DFT-PBEsol run on tetragonal LuTaO4 (P-4m2) (remark: without LO-TO splitting) finished: ω_max(Γ) = 672 cm⁻¹
DFT-PBEsol run on tetragonal NiCuAl2 (P4/mmm), -0.5% equibiaxial strain in (100) (remark: without LO-TO splitting) finished: ω_max(Γ) = 361 cm⁻¹
DFT-PBEsol run on hexagonal Ba2Ag2PBi (P-6m2) (remark: without LO-TO splitting) finished: ω_max(Γ) = 166 cm⁻¹
SevenNet-l3i5 (machine-learned potential) run on orthorhombic Ba2SrZr3O9 (Pmm2) (remark: without LO-TO splitting) finished: ω_max(Γ) = 727 cm⁻¹
DFT-PBEsol run on monoclinic ordered In0.5Ga0.5AlO3 (Cm) (remark: without LO-TO splitting) finished: ω_max(Γ) = 788 cm⁻¹
PET-OMAD-S (machine-learned potential) run on tetragonal TaP (I4_1md) (remark: without LO-TO splitting) finished: ω_max(Γ) = 394 cm⁻¹; vs observed: highest zone-centre phonon 410.9 cm⁻¹ (non-centrosymmetric body-centred tetragonal (NbAs type), single crystal, 300 K, polarized micro-Raman)
PET-OMat-S (machine-learned potential) run on WC-type VN (remark: without LO-TO splitting) finished: ω_max(Γ) = 603 cm⁻¹
PET-MAD-S 1.6 (machine-learned potential) run on B2 RuAl, -0.5% equibiaxial strain in (111) (remark: without LO-TO splitting) finished: ω_max(Γ) = 329 cm⁻¹
PET-MAD-S 1.6 (machine-learned potential) run on In6N2As3Sb (P3m1) (remark: without LO-TO splitting) finished: ω_max(Γ) = 524 cm⁻¹
PET-OMat-S (machine-learned potential) run on rhombohedral ScBiFe2O6 (R3) (remark: without LO-TO splitting) finished: ω_max(Γ) = 608 cm⁻¹
PET-OMat-S (machine-learned potential) run on Ni4GeSi3 (Pm) (remark: without LO-TO splitting) finished: ω_max(Γ) = 393 cm⁻¹
DFT-PBEsol run on rock-salt MgSe (Fm-3m), +1.2% equibiaxial strain in (111) (remark: without LO-TO splitting) finished: ω_max(Γ) = 181 cm⁻¹
PET-OMAD-S (machine-learned potential) run on TiMo3CN3 (P3m1) (remark: without LO-TO splitting) finished: ω_max(Γ) = 696 cm⁻¹
PBE+D3(BJ) run on cinnabar-type HgSe (P3221) (remark: without LO-TO splitting) finished: ω_max(Γ) = 205 cm⁻¹; vs observed: HgSe (F-43m): highest zone-centre phonon 133 cm⁻¹ (90 K, Raman scattering)
SevenNet-l3i5 (machine-learned potential) run on rhombohedral Ru2CoIrSi8 (R3m) (remark: without LO-TO splitting) finished: ω_max(Γ) = 431 cm⁻¹
MACE-MPA-0 (machine-learned potential) run on InScO3 (P63/mmc) (remark: without LO-TO splitting) finished: ω_max(Γ) = 567 cm⁻¹
MACE-MPA-0 (machine-learned potential) run on LaYAl2O6 (P-3m1) (remark: without LO-TO splitting) finished: ω_max(Γ) = 840 cm⁻¹
MACE-MPA-0+D3(BJ) (machine-learned potential) run on cubic CoSbS (P2_13) (remark: without LO-TO splitting) finished: ω_max(Γ) = 329 cm⁻¹
SevenNet-l3i5 (machine-learned potential) run on Ag4OI2 (I4/mmm), on the lattice of Na4OI2 (remark: without LO-TO splitting) finished: ω_max(Γ) = 266 cm⁻¹
Stillinger-Weber (force field) run on trigonal ordered HgS0.5Se0.5 (P3m1), -2.4% equibiaxial strain in (0001) (remark: without LO-TO splitting) finished: ω_max(Γ) = 345 cm⁻¹
SevenNet-l3i5 (machine-learned potential) run on orthorhombic Zr2NbO6 (Immm) (remark: without LO-TO splitting) finished: ω_max(Γ) = 576 cm⁻¹
PET-OMat-S (machine-learned potential) run on zinc-blende CdSe (F-43m), ε_[001] = -3%, uniaxial (remark: without LO-TO splitting) finished: ω_max(Γ) = 158 cm⁻¹; vs observed: unstrained CdSe (zincblende, F-43m): zone-centre TO phonon 169 cm⁻¹ (300 K)
SevenNet-l3i5+D3(BJ) (machine-learned potential) run on monoclinic ScYTa2O8 (C2) (remark: without LO-TO splitting) finished: ω_max(Γ) = 801 cm⁻¹
WC run on VFeSb (F-43m), on the lattice of NbFeSb (remark: without LO-TO splitting) finished: ω_max(Γ) = 239 cm⁻¹
DFT-PBEsol run on monoclinic HfZr5N6 (P2/m) (remark: without LO-TO splitting) finished: ω_max(Γ) = 520 cm⁻¹
DFT-PBEsol run on tetragonal ordered W0.5Mo0.5O3 (P4mm) (remark: without LO-TO splitting) finished: ω_max(Γ) = 1009 cm⁻¹
PET-OMat-S (machine-learned potential) run on tetragonal ordered CdSe0.5Te0.5 (P-4m2) (remark: without LO-TO splitting) finished: ω_max(Γ) = 153 cm⁻¹
DFT-PBE run on cubic Ta3SiGe4 (P-43m) (remark: without LO-TO splitting) finished: ω_max(Γ) = 289 cm⁻¹
PET-MAD-S 1.6 (machine-learned potential) run on rhombohedral ordered Ga0.5Al0.5As0.5Sb0.5 (R3m), -1% equibiaxial strain in (10-10) (remark: without LO-TO splitting) finished: ω_max(Γ) = 336 cm⁻¹
DFT-PBE run on tetragonal MgIn (P4/mmm), +2% equibiaxial strain in (110) (remark: without LO-TO splitting) finished: ω_max(Γ) = 178 cm⁻¹
MACE-MPA-0+D3(BJ) (machine-learned potential) run on Si2CO2 (I-4m2) (remark: doubtful: it relaxed to a cell whose proportions differ from the given one's by over 8%; without LO-TO splitting) finished: ω_max(Γ) = 742 cm⁻¹
DFT-PBEsol run on Al4P2BiSb (Pmm2), -1.2% uniaxial strain along [010] (remark: without LO-TO splitting) finished: ω_max(Γ) = 384 cm⁻¹